At the PET-MAD-S 1.6 (machine-learned potential) level, Cs5Sr2As3 [I4/mmm] (-0.75% biaxial strain in the (100) plane) shows a strain energy Es of 0.463 meV per atom and a half-trace of the in-plane stress tensor (compression negative) of -0.246 GPa.
According to PBE, m-HfO2 has a volume per atom of 12 A^3/atom. When it is measured, the volume is 11.53 Å³/atom (diffraction).
At the GFN1-xTB (tight binding) level, B20 CoSi [P213] shows a volume per atom of 11 A^3/atom.
At the PBE level, W3Mo3Co7 [R3m] (+1% uniaxial strain along [0001]) shows a net spin moment of 0.1 μB per atom.
At the LDA level, tolbachite (CuCl2) shows a maximum local spin moment of 0.459 Bohr magnetons. Measurements on CuCl2 (C2/m) find an ordered moment of 0.5 μB (monoclinic layered, for Cu, 2 K, neutron powder diffraction).
According to MACE-MPA-0 (machine-learned potential), MgCdSSe [P3m1] has an incompressibility of 46 GPa.
According to PBEsol, Co4AlLiSe8 [F-43m] has a Hill shear modulus of 35.90 GPa, a polycrystalline Young's modulus (Hill) of 94.34 GPa, a C11 of 118.1 GPa, a C12 of 67.65 GPa and a C44 of 45.49 GPa.
According to PBEsol, L21 InAu2Y has a volume per atom of 20 A^3/atom. When it is measured, the volume is 20.47 Å³/atom (diffraction).
At the r²SCAN level, VLaBaO4 [I4mm] shows a net spin moment of 0.0 μB per atom.
At the r²SCAN level, InScN2 [P3m1] (P3m1 order with 38% unlike pairs) shows a relative energy vs. the P3m1 ordering with 25% heteroatomic pairs of 7.421 meV per atom.
According to PBE, a nanosheet of Bi2OSe2 (on the lattice of Bi2OS2) has a mean NN distance of 2.598 Å, a vertical height h between the lowest and highest atoms of 12.67 Å and an average distance from the Se site to its first coordination shell of 2.872 Å.
At the PBEsol level, AlTi4SiC2 [Pm] (at 20 GPa) shows a theoretical Eg of 0.0 eV.
At the PBE level, PtLiO6Cl [P312] shows an incompressibility of 74 GPa.
According to PET-OMat-S (machine-learned potential), NiCoTiSi6 [P3m1] has an incompressibility of 136 GPa.
At the PBEsol level, Sc5Y2N7 [R-3m] (-0.75% biaxial strain in the (0001) plane) shows a strain energy Es of 2.039 meV per atom and a half-trace of the in-plane stress tensor (compression negative) of -3.431 GPa.
According to GW (G0W0@PBEsol), wurtzite MgTe (+2.4% uniaxial strain along [0001], other dimensions held) has a theoretical smallest valence-to-conduction band gap at the same k-point of 3.339 eV. In the lab, unstrained MgTe (β, wurtzite, P63mc) shows a band gap of 3.49 eV (direct).